Task: estimate the r²SCAN result for tetragonal Y2AgGa [P4/mmm, no. 123].
Answer: volume per atom 23 Å^3/atom

Task: estimate the DFT-LDA result for cubic perovskite BaZrO3.
Answer: volume per atom 14 Å^3/atom
In experiments on it, the volume is 14.73 Å³/atom (diffraction).